Calculated properties

| compound | space group | case | theory | remark | result | observed |
|---|---|---|---|---|---|---|
| MgZn3S4 | No. 156 | neutral V_{S} (site 3 of 4), +1% biaxial (0001) strain, 32-atom supercell, elemental reference states | PBE+D3 | doubtful: it includes the strain energy of another functional's geometry | formation energy E_f 4.04 eV | - |
| Ge4Si | No. 12 | neutral Si_{Ge} (site 2 of 4), 30-atom supercell, Si-rich conditions | PET-MAD-S 1.6+D3(BJ) (machine-learned potential) | - | formation energy E_f 0.01 eV | - |
| InGaAs2 | No. 160 | neutral V_{Ga} (site 2 of 2), 32-atom supercell, elemental reference states | PW91 | doubtful: it includes the strain energy of another functional's geometry | formation energy E_f 2.98 eV | - |
| HfTi3N4 | No. 47 | neutral V_{N} (site 2 of 3), calculated in a cell of 32 atoms | DFT (PBEsol) | - | mean outward NN displacement Δr around the defect 0.064 Å; maximum atomic displacement in the host lattice 0.083 Å | - |
| TiSnSi2O8 | No. 156 | - | DFT (PBEsol) | - | average electron effective mass 1.06 mₑ | - |
| zinc-blende BP | No. 216 | (110) surface, film 16.0 angstroms in thickness | r²SCAN+D3(BJ) | - | ionisation energy 5.68 eV | - |
| SnSiGe2 | No. 1 | neutral Si_{Ge} (site 4 of 4), calculated in a cell of 32 atoms | DFT (PBE) | - | calculated energy of the lowest unoccupied state relative to the highest occupied state 0.024 eV | - |
| ReNCl4 | No. 79 | Tc_{Re}, 1 out of 4 | rev-vdW-DF2 | - | a 8.174 Å; lattice parameter c 4.003 Å; volume change per atom -0.543 % | - |
| InGa5Al4Sb10 | Pm | - | DFT (PBEsol) | - | formation energy from the elements -0.10 eV/atom | - |
| Fe2CoNi | No. 8 | - | SevenNet-0 (machine-learned potential) | without LO-TO splitting | highest-frequency Γ mode without LO–TO splitting 277 cm^-1 | - |
| SnPbS2 | P4/mmm | - | DFT (PBEsol) | - | volume per atom 24.7 Å³/atom | - |
| Ga2NP | No. 156 | (11-20) surface, film 7.1 angstroms in thickness | PW91 | - | ionisation energy 5.38 eV | - |
| MnNiF4 | No. 65 | Cu_{Ni}, 1 out of 4 | DFT (r2SCAN) | - | calculated energy of the lowest unoccupied state relative to the highest occupied state 0.000 eV | - |
| Li2CN2 | No. 139 | (100) surface, film 7.4 angstroms in thickness | DFT (PBE) | - | average distance from each atom to its closest neighbor 1.549 Å; distance between the top and bottom atomic planes of the slab 5.447 Å; minimum interatomic distance 1.237 Å | - |
| HfZr3 | No. 194 | Na_{Zr}, 16.7% Na doping | revTPSS | - | electronic DOS in a window of about ±0.4 eV centered on the Fermi energy 1.097 states/eV per atom | - |
| D019 Ni3Sn | - | (0001) surface, film 8.4 angstroms in thickness | DFT (PBE) | doubtful: it includes the strain energy of another functional's geometry | surface energy σ 1.30 J m-2 | - |
| Cu2InGaO4 | No. 164 | (10-10) surface, film 10.9 angstroms in thickness | DFT (PBEsol) | - | calculated lowest direct band-gap energy E_dir 0.780 eV | - |
| Rh6B2Sn5 | P-62m | O substituting for B (site 1 of 2), 1 in 4 | DFT (PBEsol) | - | electronic DOS in a window of about ±0.4 eV centered on the Fermi energy 0.454 states/eV per atom | - |
| Li2CuO2 | Immm | neutral O vacancy, 25-atom cell, from the pure elements | r²SCAN+D4 | doubtful: it includes the strain energy of another functional's geometry | formation energy E_f 3.51 eV | - |
| HfZrNbN3 | No. 11 | (100) surface, film 16.7 angstroms in thickness | DFT (PBE) | - | work function φ 4.23 eV | - |
| Mg2SnGeO6 | No. 146 | neutral V_{Sn}, calculated in a cell of 40 atoms | DFT (r2SCAN) | - | net spin magnetisation per cell 4 Bohr magnetons; largest atomic spin magnetic moment 0.587 Bohr magnetons | - |
| B1 InN | - | neutral V_{N}, calculated in a cell of 32 atoms | PBE+D3(BJ) | - | calculated energy of the lowest unoccupied state relative to the highest occupied state 0.000 eV | - |
| Sn3PtS3Se3Te2 | No. 6 | - | DFT (PBEsol) | - | volume per atom 25.2 Å³/atom | - |
| orthorhombic MgSiN2 | - | Sb_{Si}, 1 out of 8 | DFT (PBEsol) | - | net spin magnetisation per cell 0.999 Bohr magnetons; largest atomic spin magnetic moment 0.177 Bohr magnetons | - |
| W2MoGe2Si4 | No. 8 | Ga_{Si} (next to 2 Ge, 3 Mo, 3 Si and 2 W), 1 out of 12 | DFT (PBEsol) | - | a 8.604 Å; lattice constant b 3.235 Å; lattice parameter c 9.716 Å; mean dopant–neighbour distance over the 10 closest atoms 2.657 Å; volume change per atom 0.583 % | - |
| SiO2 | No. 46 | N_{O} (site 3 of 3), 4.17% N doping | PBE+D3(BJ) | - | net spin magnetisation per cell 1 Bohr magnetons; largest atomic spin magnetic moment 0.287 Bohr magnetons | - |
| ZnS | No. 8 | neutral V_{Zn} (site 6 of 7), 42-atom supercell, Zn-rich conditions | DFT (PBEsol) | - | formation energy E_f 4.12 eV | - |
| Mg4Se3Te | Cm | - | DFT (PBEsol) | - | minimum interatomic distance 2.555 Å | - |
| cubic Ag2O | No. 224 | - | revPBE | - | formation energy from the elements -0.07 eV/atom | formation enthalpy -31 kJ/mol (298 K, Kubaschewski thermochemical tables) |
| trigonal Te | P3121 | neutral H interstitial, 27-atom cell, from the pure elements | WC | doubtful: it includes the strain energy of another functional's geometry | formation energy E_f 1.25 eV | - |
| Ni3Pd | - | (111)-cut slab, approximately 8 Å thick, with Co on the outermost Ni sites | DFT (PBE) | - | electronic DOS in a window of about ±0.2 eV centered on the Fermi energy 1.300 states/eV per atom; spin polarisation of the electronic states near the Fermi level -77.74 %; largest atomic spin magnetic moment 1.902 Bohr magnetons | - |
| TiNbRu2 | P4/mmm | (110) surface, 6.5 Å film | PW91 | doubtful | electronic DOS in a window of about ±0.2 eV centered on the Fermi energy 0.775 states/eV per atom | - |